DFT results

With r2SCAN, we obtain for a neutral Na vacancy in KNa2Au3P2 [R-3m] (32-atom cell) a theoretical largest energy gap near the Fermi level of 0.653 eV and a theoretical energy gap between occupied and unoccupied states of 0.000 eV. With r2SCAN, we obtain for a neutral lead vacancy (site 1 of 2) in PbSnSe2 [P-1] (simulation box of 24 atoms) (remark: doubtful: the cells may differ in a second way, such as a distortion that only some of them made, so their differences needn't come from the stated change) a theoretical largest energy gap near the Fermi level of 0.227 eV and a theoretical energy gap between occupied and unoccupied states of 0.000 eV. With PBEsol, we obtain for a lead atom occupying an antimony lattice site in rubidium pentafluoroantimonate [Cmcm] (site fraction 1/4) a theoretical largest energy gap near the Fermi level of 4.194 eV and a theoretical energy gap between occupied and unoccupied states of 0.418 eV. Calculations on Al substituting for Mn in Ba2MnS3 [Pnma] (25% Al) with r2SCAN (remark: not the ground state; doubtful: the moment doesn't fit the electron count, so bands are partly filled on this k-mesh) yield a theoretical largest energy gap near the Fermi level of 0.889 eV and a theoretical energy gap between occupied and unoccupied states of 0.000 eV. With TPSS, we obtain for Sn2Ge2STe3 [R3m] a theoretical largest energy gap near the Fermi level of 0.381 eV and a theoretical energy gap between occupied and unoccupied states of 0.381 eV. With GAM, we obtain for Ga3Al5Sb8 [R3m] a theoretical largest energy gap near the Fermi level of 0.623 eV and a theoretical energy gap between occupied and unoccupied states of 0.623 eV. Calculations on a neutral Cr vacancy in AgCr4AlS8 [F-43m] (28-atom cell) with SCAN+rVV10 (remark: not the ground state; doubtful) yield a theoretical largest energy gap near the Fermi level of 0.251 eV. Calculations on an aluminum atom occupying a mercury lattice site (site 3 of 3) in Cd5Hg3Te8 [Cm] (site fraction 1/9) with HSE06 (remark: doubtful) yield a theoretical largest energy gap near the Fermi level of 0.482 eV. With MN15, we obtain for Cd2HgZnTe4 [Amm2] a theoretical largest energy gap near the Fermi level of 1.922 eV and a theoretical energy gap between occupied and unoccupied states of 1.922 eV. In the lab, undoped ZnS (phase not stated) shows a band gap of 3.54 eV (298 K). With HSE06, we obtain for Br substituting for S (site 1 of 5) in 15R-ZnS [R3m] (1 in 15) a theoretical largest energy gap near the Fermi level of 3.080 eV and a theoretical energy gap between occupied and unoccupied states of 0.000 eV. Calculations on Ruddlesden-Popper barium orthostannate with B3PW91 yield a theoretical largest energy gap near the Fermi level of 4.636 eV and a theoretical energy gap between occupied and unoccupied states of 4.636 eV. With HSE06, we obtain for Se substituting for As (site 3 of 6) in GaAl3B2As6 [P3m1] (1 in 24) a theoretical largest energy gap near the Fermi level of 0.735 eV and a theoretical energy gap between occupied and unoccupied states of 0.000 eV. With r2SCANh, we obtain for a bromine atom occupying a fluorine lattice site in lithium scandium tetrafluoride [I41/a] (site fraction 1/16) a theoretical largest energy gap near the Fermi level of 5.835 eV and a theoretical energy gap between occupied and unoccupied states of 5.835 eV. With PBEsol, we obtain for a neutral fluorine vacancy in K3NaP2O6F2 [P-3m1] (simulation box of 42 atoms) (remark: doubtful) a theoretical largest energy gap near the Fermi level of 1.930 eV. Experimentally, ZnSnO3 (R-3) has a band gap of 3.7 eV (powder, optical absorption). Calculations on ilmenite-type ZnSnO3 [R-3] with r2SCAN0 yield a theoretical largest energy gap near the Fermi level of 4.743 eV and a theoretical energy gap between occupied and unoccupied states of 4.743 eV. Experiment gives undoped Hf3N4 (I-43d) a band gap of 2.05 eV (soft X-ray absorption and emission spectroscopy). With r2SCAN, we obtain for a bromine atom occupying a nitrogen lattice site in cubic hafnium(IV) nitride [I-43d] (site fraction 1/16) a theoretical largest energy gap near the Fermi level of 1.844 eV and a theoretical energy gap between occupied and unoccupied states of 0.000 eV. Calculations on Rb2TeAt6 [I4/m] with M08-HX yield a theoretical largest energy gap near the Fermi level of 3.889 eV and a theoretical energy gap between occupied and unoccupied states of 3.889 eV. Calculations on a neutral H interstitial in SrBPO5 [P3121] (24-atom cell) with RS-DDH yield a theoretical largest energy gap near the Fermi level of 6.154 eV, a theoretical energy gap between occupied and unoccupied states of 6.154 eV and a net spin magnetization integrated over the cell of 1 Bohr magnetons. With PBEsol0, we obtain for a tantalum atom occupying a molybdenum lattice site in molybdenum oxytrichloride [P21/c] (site fraction 1/8) a theoretical largest energy gap near the Fermi level of 3.222 eV, a theoretical energy gap between occupied and unoccupied states of 3.222 eV, a net spin magnetization integrated over the cell of 7 Bohr magnetons and a largest local magnetic moment (spin contribution) of 0.465 Bohr magnetons. With evGW0@PBEsol, we obtain for SnSi2Ge3 [Cc] a theoretical largest energy gap near the Fermi level of 0.576 eV and a theoretical energy gap between occupied and unoccupied states of 0.576 eV. Experiment gives undoped In2Ge2O7 (C2/m) a band gap of 4.43 eV. With AM05, we obtain for a silicon atom occupying a germanium lattice site in pyrochlore indium germanate (site fraction 1/8) a theoretical largest energy gap near the Fermi level of 1.452 eV and a theoretical energy gap between occupied and unoccupied states of 1.452 eV. With HSE06, we obtain for Na2PbMnCl6 [R3] a theoretical largest energy gap near the Fermi level of 4.520 eV, a theoretical energy gap between occupied and unoccupied states of 4.520 eV and a largest local magnetic moment (spin contribution) of 4.630 Bohr magnetons. With LDA, we obtain for a neutral oxygen vacancy (site 1 of 2) in LiBC2O4F2 [Cmcm] (simulation box of 40 atoms) (remark: doubtful) a theoretical largest energy gap near the Fermi level of 2.563 eV. When RbScSe2O6 (P63mc) is measured, the optical gap is 4.9 eV (298 K, UV-vis diffuse reflectance). With DD-RSH-CAM, we obtain for RbScSe2O6 [P63mc] a theoretical largest energy gap near the Fermi level of 8.183 eV and a theoretical energy gap between occupied and unoccupied states of 8.183 eV.